Calculations on Mo in Im-3m with PBE yield an elastic constant C44 of 104.2 GPa, a Poisson's ratio (Hill average) of 0.297, a longitudinal speed of sound in a polycrystal of 6.436 km/s, a transverse speed of sound in a polycrystal of 3.460 km/s and an elastic Debye temperature of 458.6 K. As measured, it has a C44 of 109 GPa (bcc, single crystal, 300 K), a Poisson's ratio of 0.307, a longitudinal speed of sound of 6.3 km/s, a transverse speed of sound of 3.35 km/s (polycrystal, 295 K) and a Debye temperature of 380 K (bcc, 298 K).
With PBEsol, we obtain for trigonal TaMoC₂ in P3̄m1 an elastic constant C13 of 259.1 GPa, an elastic constant C33 of 669.4 GPa, an elastic constant C44 of 237.0 GPa, a Poisson's ratio (Hill average) of 0.247, a longitudinal speed of sound in a polycrystal of 7.262 km/s and a transverse speed of sound in a polycrystal of 4.210 km/s.
With PET-OMAD-S (machine-learned potential), we obtain for rhombohedral Sc₄YN₅ in R3̄m (remark: without LO-TO splitting) a highest zone-center phonon frequency of 644 cm⁻¹.
With PBEsol, we obtain for monoclinic ordered Ta₀.₅Nb₀.₅WO₄ in Pm a volume of 11 Å³ per atom.
With PBE0, we obtain for rhombohedral rubidium hexafluoroarsenate(V) (RbAsF₆) in R3̄ (fixed KAsF₆ cell) a calculated smallest direct gap of 8.204 eV.
Calculations on monoclinic ScInSi₂O₇ in C2 (biaxially strained by +2% in the (010) plane, cell otherwise fixed) with r2SCAN+rVV10 yield a mean electron effective mass of 0.51 electron masses.
With r2SCAN, we obtain for monoclinic ordered Ta₀.₅Nb₀.₅AsO₅ in Pm a hole mass (harmonic mean over directions) of 1.791 m_e.
Calculations on InGaP2 in P3m1 (+3% biaxial strain in the (0001) plane) with PET-OMat-S+D3(BJ) (machine-learned potential) yield a lowest optical phonon at the zone centre (negative if imaginary) of 46.22 cm⁻¹.
Calculations on L12 Cu3Ag in Pm-3m (+2% biaxial strain in the (001) plane) with EAM (force field) yield a volume of 13 Å³ per atom.
Calculations on W3TaSi5 in Cm with r2SCAN+rVV10 yield a calculated band gap of 0.0 eV.
With r2SCAN, we obtain for cubic BaSnN₃ in Pm3̄m (under 1.5 GPa) a density of states within about 0.2 eV of the Fermi level of 1.103 states/eV per atom.
With PBE, we obtain for HfZrO4 in P-4m2 (-0.8% biaxial strain in the (001) plane) a volume of 11 Å³ per atom.